At the HISS level, Bi12GeO20 in I23, no. 197 (on the r2SCAN structure) shows a calculated minimum direct band gap of 4.52 eV.

At the revPBE+D3 level, half-Heusler hafnium nickel stannide shows a calculated minimum direct band gap of 1.14 eV.

At the RPBE level, sodium lutetium sulfide (NaLuS2) in R-3m, no. 166 shows a calculated minimum direct band gap of 3.42 eV.

At the LC-ωPBE level, spinel cadmium indium oxide in Fd-3m, no. 227 (on the r2SCAN structure) shows a calculated minimum direct band gap of 7.91 eV.

According to r2SCAN0, K2EuGeSe5 in P2_1/c, no. 14 (on the r2SCAN+rVV10 structure) has a calculated minimum direct band gap of 2.62 eV. As measured, it has a band gap of 1.84 eV (monoclinic).

At the rVV10 level, CsNbB2O6 in Pmn2_1, no. 31 shows a calculated minimum direct band gap of 3.35 eV.

According to an optimally tuned hybrid with spin-orbit coupling, chalcopyrite CuAlSe2 in I-42d (on the r2SCAN structure) has a calculated minimum direct band gap of 2.56 eV. Experimentally, it has a band gap of 2.67 eV (295 K).

At the PBE0 level, wurtzite-stannite Cu2CdSiS4 shows a calculated minimum direct band gap of 3.03 eV. In experiments on Cu2CdSiS4 (Pmn21), the band gap is 2.45 eV (orthorhombic).

At the r2SCAN+D3 level, cadmium monoantimonide (CdSb) in Pbca, no. 61 shows a calculated minimum direct band gap of 0.60 eV.

According to r2SCAN+rVV10, K3Ta2AsSe11 in Cc, no. 9 has a calculated minimum direct band gap of 1.50 eV.

At the DFT-HSE06 level, monoclinic lanthanum dititanate shows a calculated minimum direct band gap of 4.59 eV. Measurements on it find a band gap of 3.8 eV (monoclinic perovskite).

According to PBE0, celestine (SrSO4) in Pnma has a calculated minimum direct band gap of 8.88 eV.

According to r2SCANh, B3 beryllium telluride (on the r2SCAN structure) has a calculated minimum direct band gap of 4.58 eV. When it is measured, the smallest direct gap is 4.1 eV (zinc blende, 300 K, optical reflection).

At the HSEsol level, La3LuSe6 in Pnnm, no. 58 shows a calculated minimum direct band gap of 0.87 eV. Measurements on it find a band gap of 1.26 eV (powder, diffuse reflectance).

At the B3LYP level, rock-salt europium monotelluride shows a calculated minimum direct band gap of 2.37 eV.

According to DFT-PBEsol, LuCd4O(BO3)3 in Cm, no. 8 has a calculated minimum direct band gap of 2.14 eV.

According to DFT-HSE06, orthorhombic barium dibromide in Pnma, no. 62 (on the r2SCAN+rVV10 structure) has a calculated minimum direct band gap of 5.34 eV.

According to HSE06, corrected for spin-orbit coupling, Tl2Hg3Se4 in C2/c has a calculated minimum direct band gap of 2.19 eV. Measurements on Tl2Hg3Se4 (C2/c) find an optical gap of 1.57 eV (at an unstated temperature).

According to vdW-DF2, rhombohedral bismuth iron oxide has a calculated minimum direct band gap of 1.01 eV.

According to r2SCANh, Sr2Si5N8 in Pmn2_1, no. 31 (on the r2SCAN structure) has a calculated minimum direct band gap of 4.46 eV. Measurements on Sr2Si5N8 (Pmn21) find an optical gap of 4.68 eV (at an unstated temperature, by diffuse reflection, on a powder).

According to G0W0@PBE, Sr2SnS3F2 in Pnma, no. 62 (on the r2SCAN structure) has a calculated minimum direct band gap of 3.67 eV.

According to r2SCANh, KAg2SbS3 in P-1, no. 2 (on the r2SCAN structure) has a calculated minimum direct band gap of 2.60 eV.

According to r2SCAN+rVV10, wurtz-stannite AgCd2GaS4 has a calculated minimum direct band gap of 1.57 eV. Experimentally, AgCd2GaS4 (Pmn21) has an optical gap of 2.15 eV (orthorhombic, 300 K).

According to DFT-PBE, alpha-silver gallate has a calculated minimum direct band gap of 1.66 eV. As measured, AgGaO2 (β, Pna21) has a band gap of 2.1 eV.